Computed values

orthorhombic C₃GeNb₃Sn (space group #25) (+1.5% biaxial strain parallel to (001)) was studied in HSE12s, where its theoretical bandgap energy equals 0.00 eV.
rhombohedral Cd₄S₇Zn₃ (space group #160) was studied in revPBE0+SOC, where its theoretical bandgap energy equals 3.07 eV.
Within HSE06 hybrid DFT, V2Cr3 (space group I4/mmm) (+0.5% biaxial strain in the (110) plane) is found to have a theoretical bandgap energy of 0.00 eV.
monoclinic PbS₃SnTl₂ (space group #8) was studied in DFT-LDA, where its theoretical bandgap energy equals 0.00 eV.
Within HISS, Cd2Al (space group P-62m) (on the lattice of Ag2Al) is found to have a theoretical bandgap energy of 0.00 eV.
Within DFT (PBEsol), Pb4GeSe2Te3 (space group R3m) (on the lattice of Pb4SnSe2Te3) is found to have a theoretical bandgap energy of 0.51 eV.
Within vdW-DF-cx, ZrSb2O6F2 (space group P-3m1) is found to have a theoretical bandgap energy of 1.61 eV.
A15 SiV₃ ([111] axis strained uniaxially by -0.8%) was studied in rMS-RPBEl, where its theoretical bandgap energy equals 0.00 eV. In the lab, unstrained SiV3 (Pm-3n) shows a band gap of 0 eV (a metal, no gap).
hexagonal Al₃RuTa₂ (space group #194) was studied in HSE06 hybrid DFT, where its theoretical bandgap energy equals 0.00 eV.
Within r²SCAN+rVV10, Pb2Fe2OS2F2 (space group I4/mmm) (-3% biaxial strain in the (001) plane) (remark: doubtful: the run may have ended in a false, metastable or unconverged electronic or spin state) is found to have a theoretical bandgap energy of 0.00 eV.
Zr5Mo (space group C2/m) was studied in DFT (PBEsol), where its theoretical bandgap energy equals 0.00 eV.
Within WC, orthorhombic InKSe₄TaTl (space group #23) is found to have a theoretical bandgap energy of 1.61 eV.